Experiment gives S2 Si1 (bulk chain structure of edge-sharing tetrahedra, Ibam) a highest zone-centre phonon of 630 cm⁻¹ (Raman). At the DFT (PBEsol) level, S2 Si1 (P3221, #154) (remark: without LO-TO splitting) shows a top optical phonon of 534 cm-1. According to rVV10, ZrTe2 (zirconium telluride) (R-3m, #166) has a density of states within about 0.2 eV of the Fermi level of 0.303 states/eV per atom and a mean Fermi velocity of 4.524 10⁵ m/s. At the HSE06 hybrid DFT level, Au2AgZn (P4/mmm) (at 8 GPa) shows a density of states within about 0.2 eV of the Fermi level of 0.243 states/eV per atom and a mean Fermi velocity of 11.30 10⁵ m/s. As measured, NaCl (Fm-3m) has a band gap of 8.75 eV. According to HSE06 hybrid DFT, rock-salt NaCl (Fm-3m) has a calculated band gap of 6.55 eV. At the HSE06 hybrid DFT level, In2Al2AsSb3 (P3m1) shows a calculated band gap of 0.22 eV. According to r2SCAN meta-GGA, Ba1 O6 Sb1 Sc1 Sr1 (Cm, #8) has a mean electronic relative permittivity of 4.044 and a long-wavelength refractive index (mean over directions) of 2.011. At the DFT-LDA level, ZnSnTe2 (zinc tin telluride) (R-3m, #166) shows a calculated band gap of 0.00 eV. According to vdW-DF-cx, Rh4As4SO3 (Cm) (remark: doubtful: it includes the strain energy of another functional's geometry) has an energy of formation of -0.73 eV/atom.